First-principles data

1. rhombohedral ordered Na0.5Li0.5NbO3 (space group R3, no. 146), uniaxial [0001] strain of +3%, laterally clamped: DFT-PBE calculated lowest direct band-gap energy E_dir 3.324 eV
2. rhombohedral Zn2SbBr (space group R3m, no. 160), fixed Zn2AsBr cell: PBE+D3(BJ) N(E) within ~0.2 eV of EF 0.167 states/eV per atom, mean Fermi velocity ⟨vF⟩ 4.312 10⁵ m/s
3. tetragonal NaYGe2O6 (space group P4/mmm, no. 123): PET-OMat-S (machine-learned potential) volume per atom 11 Å3/atom
4. BiSb3Te6 (space group Cm), +1% biaxial strain in the (100) plane: PBE+D3(BJ) E_strained − E_unstrained 0.842 meV atom⁻¹, ⟨σ∥⟩ (tension positive) 0.416 GPa
5. LaTaO4 (space group P-4m2), on the lattice of YTaO4: GW (G0W0@PBE) calculated lowest direct band-gap energy E_dir 2.921 eV
6. tetragonal Sc4YN5 (space group I4/mmm, no. 139), uniaxial [001] strain of +0.5%: DFT-PBEsol volume per atom 12 Å3/atom
7. GeSiO4 (space group P21/c), -0.5% uniaxial strain along [010]: PET-OMAD-S (machine-learned potential) E_strained − E_unstrained 0.155 meV atom⁻¹, uniaxial stress (tension positive) -1.199 GPa
8. rhombohedral CoFe (space group R-3m, no. 166): DFT-PBEsol N(E) within ~0.2 eV of EF 1.349 states/eV per atom, mean Fermi velocity ⟨vF⟩ 2.713 10⁵ m/s, spin polarization near the Fermi level -20.73 %, largest atomic spin magnetic moment 2.255 μ_B, total energy with respect to the CsCl structure type 104.1 meV atom⁻¹; vs experiment: Fe0.5Co0.5 (alloy): ordered moment 2.9 μB (for Fe, neutron diffraction)
9. Ba2SnTiO6 (space group Fm-3m), +1% biaxial strain in the (001) plane: PET-OMat-S+D3(BJ) (machine-learned potential) frequency of the lowest Γ-point optical mode (negative values denote imaginary frequencies) 117.7 cm^-1
10. InAl7N8 (space group Cm), +1.6% uniaxial strain along [100]: DFT-PBEsol volume per atom 11 Å3/atom
11. cubic RbZnF3, [110]–[001] shear strain: +0.75%: GW (G0W0@PBE) calculated energy band gap 7.1 eV
12. trigonal GaAl2N3 (space group P3m1, no. 156), biaxially strained by +0.5% in the (0001) plane: PBE0@PBE calculated energy band gap 4.9 eV; vs experiment: GaAl2N3 (alloy, P63mc): band gap 4.87 eV (film, optical transmittance and reflectance)
13. rhombohedral ordered Si0.5Ge0.3Sn0.2 (space group R3m, no. 160), biaxially strained by +1.5% in the (0001) plane: PET-OMat-S (machine-learned potential) E_strained − E_unstrained 4.664 meV atom⁻¹, ⟨σ∥⟩ (tension positive) 2.008 GPa
14. rhombohedral Sc2AlRuO6 (space group R3, no. 146): DFT-PBE volume per atom 11 Å3/atom
15. trigonal ordered Ga0.5Al0.5Sb (space group P3m1, no. 156), ε_biax = +2% in the (11-20) plane, all other strains zero: DFT-PBEsol calculated energy band gap 0.0 eV
16. Ba2FeSn2O7 (space group P-421m): PBE+U net magnetization 0.0 μB/atom
17. monoclinic YSc3InN5 (space group Cm, no. 8), uniaxial [010] strain of +3.6%: DFT-PBE directionally averaged hole effective mass (harmonic mean) 0.544 m₀
18. hexagonal MnTe, uniaxial [1-100] strain of -0.5%: DFT-PBE (remark: doubtful) N(E) within ~0.2 eV of EF 0.168 states/eV per atom
19. rhombohedral ordered ZnSn0.5Si0.25Ge0.25O3 (space group R3, no. 146): DFT-PBE directionally averaged hole effective mass (harmonic mean) 2.638 m₀
20. tetragonal FeCo2Ni (space group P4/mmm, no. 123): DFT-PBEsol length of lattice vector a 3.473 Å, lattice constant c 3.503 Å, crystal density 9.134 g/cc, mean nearest-neighbour distance 2.456 Å, minimum distance from Co to its nearest neighbors 2.456 Å, maximum first-shell bond length around cobalt 2.466 Å
21. cubic Na2KScF6 (space group Fm-3m, no. 225): DFT-PBEsol volume per atom 17 Å3/atom
22. orthorhombic PbPdO2 (space group Imma, no. 74), uniaxial [001] strain of +1.5%: DFT-PBE E_strained − E_unstrained 0.360 meV atom⁻¹, uniaxial stress (tension positive) 0.579 GPa
23. GaAs (space group P63/mmc): DFT (LDA) density of states at the Fermi level 0.391 states/eV per atom, mean Fermi velocity ⟨vF⟩ 8.555 10⁵ m/s, E − EZB 315.8 meV atom⁻¹
24. tetragonal ordered Zr0.2Ti0.8N (space group I4/m, no. 87), uniaxial [100] strain of -4.5%: DFT-PBE N(E) within ~0.2 eV of EF 0.401 states/eV per atom